First-principles data

[HSE06 hybrid DFT] NbC (niobium carbide) in Immm: average volume per atom = 11.0 Å³ per atom; vs measured: NbC (Fm-3m): volume = 11.16 Å³/atom (diffraction)
[r2SCAN meta-GGA] Co₂MnCrZr₂ in Cmcm (remark: doubtful: it relaxed to a cell whose proportions differ from the given one's by over 8%): average volume per atom = 15.1 Å³ per atom
[HSE06 hybrid DFT] ordered NaSe₀.₅S₀.₅ in P6₃mc: average volume per atom = 23.8 Å³ per atom
[rev-vdW-DF2] CoPtPdCu in P4mm, spins parallel: average volume per atom = 13.3 Å³ per atom
[r²SCAN+rVV10] Sn₄ReTa₃W₄ in Amm2: average volume per atom = 19.2 Å³ per atom
[HSE06 hybrid DFT] Ru₂Sc₄Li in R3̄m: average volume per atom = 18.9 Å³ per atom
[PET-MAD-S 1.6 (machine-learned potential)] ZnMg₃Cu₄Ag in Fmm2: average volume per atom = 14.8 Å³ per atom
[DFT (PBEsol)] Mo₆Ti₇ in R3̄m, (0001) biaxial strain, ε = +1.5%: average volume per atom = 16.5 Å³ per atom
[DFT (PBEsol)] CuAu-type PtNi, (100) biaxial strain, ε = +1.2%: average volume per atom = 13.0 Å³ per atom
[r2SCAN meta-GGA] Sc₄CaSrO₈ in Amm2: average volume per atom = 12.3 Å³ per atom
[MS-B86bl] Zn₃HgSTe₃ in R3m (remark: doubtful: the cell isn't fully relaxed): average volume per atom = 28.2 Å³ per atom
[HSE06 hybrid DFT] CaSiF₆ (calcium hexafluorosilicate) in R3̄: average volume per atom = 14.9 Å³ per atom
[DFT (PBEsol)] In5GaP4Sb2 in Pmm2: average volume per atom = 27.3 Å³ per atom
[rev-vdW-DF2] H₃CdSBr₃ in P1: average volume per atom = 22.9 Å³ per atom
[r2SCAN meta-GGA] Ca₂PH in P4/nmm: average volume per atom = 19.0 Å³ per atom
[r2SCAN meta-GGA] Nb₃Ta₄ in I4/mmm: average volume per atom = 18.1 Å³ per atom